Calculated properties

Fe1 Pr4 Sn8 (Pmm2) (j: 0.4, double counting: following, bands: pbesol, kelvin: 600) was studied in PBEsol+DMFT at 600 K with J = 0.4 eV, paramagnetic (remark: 4f levels left out; 4f moments left out), where its paramagnet's gap by DMFT equals 0.0 eV, its mass enhancement by DMFT equals 1.28, its electronic heat capacity coefficient γ by DMFT, per formula unit equals 31.3 mJ/(mol K²), its paramagnet's largest lasting local moment along one axis by DMFT equals 0.68 μB and its largest instantaneous local moment along one axis by DMFT equals 1.678 μB.
Within r²SCAN+DMFT at 600 K, 2H-cuprous chromite is found to have a magnetic ions' share of the states at the poorer edge of the gap by DMFT, taken as 0 if there is no gap or a wide band sets it of 26 %.
the (210) As2 Hf1 Ni4 surface (P4_2/mnm) (non-spin-polarized) was studied in r2SCAN meta-GGA, where its surface energy equals 1.6 J/m2.
Within r2SCAN meta-GGA, the (110) surface of LiAlGeS4 (I-4) is found to have an ionization energy of 6.9 eV.
Cu1 Mg3 Rh2 (Cmmm) was studied in the RPA on the bulk modulus (on r²SCAN's orbitals), where its bulk modulus by the RPA equals 108 GPa.
Within r2SCAN meta-GGA, Cr2C (dichromium carbide) (Pbcn) (non-spin-polarized) is found to have a density of 6.65 g/cm³, a cohesive energy of 4.79 eV/atom and a states at Fermi level of 0.787 per eV per atom.
Within r²SCAN+rVV10, In4Te3 (tetraindium tritelluride) (Pnnm) is found to have a bulk modulus of 31 GPa.
Within r²SCAN+rVV10, Ba1 Bi1 F5 (C2/c) is found to have a volume of 16 Å³/atom.
Within r²SCAN+U, the (210) Ca1 Mo2 O4 surface (Fd-3m) is found to have a surface energy of 1.6 J/m2.
Within HSE06 hybrid DFT, wurtz-stannite Cu2MgSiS4 is found to have a calculated band gap of 3.1 eV. In experiments on Cu2MgSiS4 (Pmn21), the band gap is 3.2 eV (powder, UV/Vis/NIR diffuse reflectance).
MgTe (F-43m) was studied in diffusion Monte Carlo on cohesion (with LDA's fixed nodes, against r²SCAN), where its correction by diffusion Monte Carlo to the cohesive energy equals 0.07 eV per atom.
palmierite-type barium phosphate was studied in r²SCAN+rVV10, where its bulk modulus equals 87 GPa.